{"compound": "α-NiS", "space_group": "P6₃/mmc, hexagonal", "system": "at 10 GPa", "method": "PBEsol", "a-axis lattice constant [Å]": 3.345, "cell parameter along the c axis [Å]": 4.978, "ρ_calc [g/cm3]": 6.249, "mean nearest-neighbour (NN) spacing [Å]": 2.297, "minimum distance from S to its nearest neighbors [Å]": 2.297, "longest S–neighbour distance in the first coordination sphere [Å]": 2.297, "lab value": "NiS (B8_1 (NiAs type), P63/mmc) at ambient pressure: a = 3.437, c = 5.35 Å; NiS (NiAs type, P63/mmc) at ambient pressure: density 5.5 g/cm³"}
{"compound": "beta-Ga₂O₃", "space_group": "C2/m, monoclinic", "method": "r2SCAN", "a-axis lattice constant [Å]": 12.28, "lattice parameter b [Å]": 3.048, "cell parameter along the c axis [Å]": 5.828, "ρ_calc [g/cm3]": 5.877, "mean nearest-neighbour (NN) spacing [Å]": 1.868, "lattice parameter β (conventional cell) [°]": 103.8, "lab value": "a = 12.226, b = 3.039, c = 5.808 Å (295 K, powder X-ray diffraction, on the paper's own axes), density 5.88 g/cm³ (beta)"}
{"compound": "SrGaSnH", "space_group": "P3m1, trigonal", "system": "+3% uniaxial strain along [0001]", "method": "r2SCAN", "a-axis lattice constant [Å]": 4.433, "cell parameter along the c axis [Å]": 5.319, "ρ_calc [g/cm3]": 5.082, "mean nearest-neighbour (NN) spacing [Å]": 2.181, "minimum distance from Sr to its nearest neighbors [Å]": 2.590, "longest Sr–neighbour distance in the first coordination sphere [Å]": 2.590, "lab value": "unstrained SrGaSnH (P3m1): a = 4.483, c = 5.191 Å (diffraction)"}
{"compound": "Al₂AsSb", "space_group": "P4̄m2, tetragonal", "method": "PBEsol", "a-axis lattice constant [Å]": 4.184, "cell parameter along the c axis [Å]": 5.918, "ρ_calc [g/cm3]": 4.018, "mean nearest-neighbour (NN) spacing [Å]": 2.532, "minimum distance from As to its nearest neighbors [Å]": 2.500, "longest As–neighbour distance in the first coordination sphere [Å]": 2.500}
{"compound": "cubic Ti₃Sb", "method": "PBEsol", "a-axis lattice constant [Å]": 5.151, "ρ_calc [g/cm3]": 6.448, "mean nearest-neighbour (NN) spacing [Å]": 2.652, "lab value": "a = 5.223 Å (A15)"}
{"compound": "zinc blende CdS", "space_group": "F4̄3m, cubic", "system": "-1.5% biaxial strain in the (111) plane", "method": "PBEsol", "a-axis lattice constant [Å]": 5.803, "ρ_calc [g/cm3]": 4.913, "mean nearest-neighbour (NN) spacing [Å]": 2.512, "minimum distance from Cd to its nearest neighbors [Å]": 2.512, "longest Cd–neighbour distance in the first coordination sphere [Å]": 2.516, "ε⊥ (normal to the (111) plane) [%]": 1.354, "lab value": "unstrained CdS (F-43m): a = 5.818 Å; unstrained CdS (cubic, F-43m): density 4.82 g/cm³"}
{"compound": "In₂GaN₃", "space_group": "P3̄m1, trigonal", "system": "+1% biaxial strain in the (0001) plane", "method": "PBEsol", "a-axis lattice constant [Å]": 3.216, "cell parameter along the c axis [Å]": 7.789, "ρ_calc [g/cm3]": 8.124, "mean nearest-neighbour (NN) spacing [Å]": 2.244, "minimum distance from Ga to its nearest neighbors [Å]": 2.189, "longest Ga–neighbour distance in the first coordination sphere [Å]": 2.189}
{"compound": "Ti₂HfCN₂", "space_group": "I4/mmm, tetragonal", "method": "PBEsol", "a-axis lattice constant [Å]": 3.099, "cell parameter along the c axis [Å]": 12.93, "ρ_calc [g/cm3]": 8.404, "mean nearest-neighbour (NN) spacing [Å]": 2.108}
{"compound": "cristobalite-type BPO₄", "system": "at 1.5 GPa", "method": "PBEsol", "a-axis lattice constant [Å]": 4.329, "cell parameter along the c axis [Å]": 6.661, "ρ_calc [g/cm3]": 2.814, "mean nearest-neighbour (NN) spacing [Å]": 1.476, "minimum distance from P to its nearest neighbors [Å]": 1.537, "longest P–neighbour distance in the first coordination sphere [Å]": 1.537, "lab value": "BPO4 (I-4) at ambient pressure: density 2.81 g/cm³; BPO4 (low-cristobalite type, I-4) at ambient pressure: a = 4.345, c = 6.641 Å (298 K, powder XRD)"}
{"compound": "GaAlP₂", "space_group": "P3m1, trigonal", "system": "+2% uniaxial strain along [0001]", "method": "PBEsol", "a-axis lattice constant [Å]": 3.833, "cell parameter along the c axis [Å]": 6.460, "ρ_calc [g/cm3]": 3.205, "mean nearest-neighbour (NN) spacing [Å]": 2.364, "minimum distance from Ga to its nearest neighbors [Å]": 2.365, "longest Ga–neighbour distance in the first coordination sphere [Å]": 2.391}
{"compound": "B2 RuGa", "space_group": "Pm-3m", "method": "PBEsol", "a-axis lattice constant [Å]": 2.991, "ρ_calc [g/cm3]": 10.60, "mean nearest-neighbour (NN) spacing [Å]": 2.590, "lab value": "a = 3.01 Å (diffraction)"}
{"compound": "CaCd₂P₂", "space_group": "P3̄m1, trigonal", "method": "PBEsol", "a-axis lattice constant [Å]": 4.252, "cell parameter along the c axis [Å]": 6.930, "ρ_calc [g/cm3]": 5.002, "mean nearest-neighbour (NN) spacing [Å]": 2.672, "minimum distance from P to its nearest neighbors [Å]": 2.600, "longest P–neighbour distance in the first coordination sphere [Å]": 2.959, "lab value": "a = 4.277, c = 7.031 Å (diffraction), density 4.87 g/cm³ (CaAl2Si2 type, X-ray density, X-ray diffraction)"}